Computed values

- ZrTi4N5 (space group R-3m), neutral N interstitial, 40-atom cell: r²SCAN+D3(BJ)-ATM density of states within about 0.4 eV of the Fermi energy 0.369 states/eV per atom
- TiGeO4 (space group I41/a), (001) surface, 7.7 Å film: DFT-LDA CBM depth below vacuum 4.88 eV
- BiSbSe3 (space group R3m), sheet, 2 layers: PBE+D3(BJ) (remark: doubtful) ionization potential (IP) 5.40 eV
- Al2Ni (space group P-3m1): DFT (PBE) density of states within about 0.2 eV of the Fermi energy 0.397 states/eV per atom, mean Fermi velocity ⟨v_F⟩ 6.143 10⁵ m/s
- N₆Ti₅Zr (space group C2/m, no. 12): PET-OMat-S (machine-learned potential) (remark: without LO-TO splitting) ω_max(Γ) 604 cm⁻¹
- As₂In₄PSb (space group Pmm2, no. 25): PET-OMat-S (machine-learned potential) polycrystalline longitudinal elastic wave velocity v_l 3.906 km/s, polycrystalline transverse sound velocity 2.178 km/s, θ_D^el 231.4 K
- Ta2ZrN3 (space group P-62m), (10-10) surface, 18.3 Å film: DFT (PBE) work function 4.75 eV
- CdCl2-type I₂Ni: rev-vdW-DF2 (remark: not the ground state) a-axis length 3.918 angstrom, unit-cell edge length c 19.55 angstrom, mass density 5.990 g cm⁻³, ⟨d_NN⟩ 2.721 angstrom, average interlayer spacing 6.518 angstrom [observed: a = 3.9 Å (rhombohedral layered, hexagonal setting, XRD), density 5.83 g/cm³ (hexagonal)]
- Cl₃F₅I₃Sb (space group P1, no. 1): DFT-LDA (remark: doubtful: it includes the strain energy of another functional's geometry) energy relative to the composition-weighted average of SbI₃Cl₈ and SbI₃F₈ in their P1̄ forms 42.39 meV per atom
- β-Co, Mn on a lattice site, dopant: Mn, 6.25%: PW91 density of states within about 0.4 eV of the Fermi energy 1.294 states/eV per atom, spin polarisation of the electronic states near the Fermi level -37.06 %, total magnetic moment per cell 26.35 μB, maximum atom-resolved spin moment 2.608 μB
- low cristobalite (O₂Si), (001) facet, d_slab = 7.0 Å: DFT (PBEsol) ⟨d_NN⟩ 1.580 angstrom, geometric slab thickness excluding atomic radii 6.063 angstrom, shortest nearest-neighbor distance 1.518 angstrom
- (001) Al₉Ir₂ surface (space group P2₁/c, no. 14), d_slab = 13.1 Å: DFT (PBE) ⟨d_NN⟩ 2.514 angstrom, geometric slab thickness excluding atomic radii 12.55 angstrom, shortest nearest-neighbor distance 2.432 angstrom
- Mg₃SeTe₂ (space group P6₃mc, no. 186), substitutional Ga impurity at the Mg site (next to 1 Se and 3 Te), site fraction 1/18: revPBE (remark: doubtful) total magnetic moment per cell 0.333 μB, maximum atom-resolved spin moment 0.069 μB
- (101̄0) CdS surface (space group P6₃/mmc, no. 194), d_slab = 13.2 Å: DFT (PBEsol) γ_surf 0.56 J/m²
- SSb₂Te₂, 2D sheet: DFT (PBE) CBM depth below vacuum 4.43 eV
- CdS₂SeZn₂ (space group P3m1, no. 156): HSE06@PBE theoretical min. direct gap 1.579 eV
- CrNbC2 (space group P-6m2), (11-20) surface, 4.4 Å film: MACE-MPA-0 (machine-learned potential) γ_surf 2.34 J/m²
- O₂Sc₂Se (space group I4/mmm, no. 139), substitutional Cl impurity at the Se site, site fraction 1/5: AM05 (remark: doubtful: it includes the strain energy of another functional's geometry) substitution energy -0.06 eV
- CdHgS₆Zr₂ (space group R32, no. 155): PET-MAD-S 1.6 (machine-learned potential) (remark: doubtful: the cell and its end members may not have kept one structure) energy relative to the composition-weighted average of HgZrS₃ and CdZrS₃ in their R3̄c forms 0.930 meV per atom
- GaInSSe (space group R3m, no. 160): HSE06@PBE theoretical min. direct gap 1.360 eV
- AlN₃Sc₂ (space group Cmc2₁, no. 36): DFT (PBEsol) (remark: without LO-TO splitting) ω_max(Γ) 711 cm⁻¹
- (112̄0) Cd₂IP surface (space group R3m, no. 160), d_slab = 6.5 Å: HSE06@PBE theoretical min. direct gap 2.361 eV
- trigonal GeSb₄Te₇, substitutional Pb impurity at the Sb site (site 2 of 2), site fraction 1/16: MACE-MPA-0 (machine-learned potential) (remark: doubtful: it includes the strain energy of another functional's geometry) substitution energy -0.41 eV
- As₃Bi₄SbSe₆Te₆ (space group Pm, no. 6): PBE+D3(BJ) energy relative to the composition-weighted average of Bi₂Sb₂Se₃Te₃ and Bi₂As₂Se₃Te₃ in their Cm forms 2.293 meV per atom